How well do first-principles methods describe C6H15Cl3CuN2O (Pna21)?

Volume
- calculated, rVV10: 9.63 Å³/atom
- calculated, r²SCAN+D3(BJ): 9.499 Å³/atom
- calculated, CHGNet 0.3.0+D3(BJ) (machine-learned potential): 9.14 Å³/atom
- lab: 9.76 Å³/atom (93 K, diffraction)